Simulation summary

formula  symmetry  system  method  result  lab value
monoclinic La2 O6 Sc1 Y1  Cm, #8  (010) facet, 3.7 Å thick film  DFT-LDA  ionization energy 4.8 eV  -
tetragonal Al2 Ga1 N4 Sc1  P4mm, #99  -  DFT (PBE)  lattice constant a 3.030 Å; lattice constant c 8.428 Å; density 4.821 g/cm³; mean distance to the nearest neighbour 2.022 Å; shortest distance between two atoms 1.954 Å  -
Zn2SSe  P-4m2  Cd substituting for Zn (next to 4 S), 1 in 16  r2SCAN meta-GGA  substitution energy 0.4 eV  -
rhombohedral Ni1 O3 Sb1  R3, #146  nitrogen incorporated on the oxygen sublattice (site 2 of 2), 1 in every 24 substituted  DFT (PBE)  substitution energy 3.2 eV  -
fluorite-type Al2Cu  Fm-3m  (110) surface, 10.1 Å film  DFT-LDA  density of states within about 0.2 eV of the Fermi level 0.330 states/eV per atom  -
C54 TiSi2  -  (010) facet, 10.2 Å thick film  DFT-LDA  density of states within about 0.2 eV of the Fermi level 0.534 states/eV per atom  -
rhombohedral Al1 Ga1 P1 Sb1  R3m, #160  (11-20) facet, 4.1 Å thick film  DFT (PBEsol)  computed smallest direct gap 1.637 eV  -
tetragonal Ca2 O6 Sn1 Ti1  P4/mmm, #123  -  BLYP  volume 13 Å³/atom  -
tetragonal Al4 Co1 Pt1 Ru2  P4/mmm, #123  (110) facet, 4.2 Å thick film  DFT (PBEsol)  net magnetic moment 0.2 μB/atom  -
B2 OsZr  -  -  DFT (PBE)  density of states within about 0.4 eV of the Fermi level 0.225 states/eV per atom  -
Fe3Al  Fm-3m  -  DFT (PBE)  lattice constant a 5.757 Å; density 6.770 g/cm³; mean distance to the nearest neighbour 2.493 Å; shortest distance between two atoms 2.493 Å  a = 5.79 Å (295 K, room-temperature experimental value quoted from earlier work), density = 6.7 g/cm³
monoclinic C3 Ca1 Cd2 N6  C2/m, #12  (010) facet, 5.3 Å thick film  DFT-LDA  electron affinity 3.1 eV  -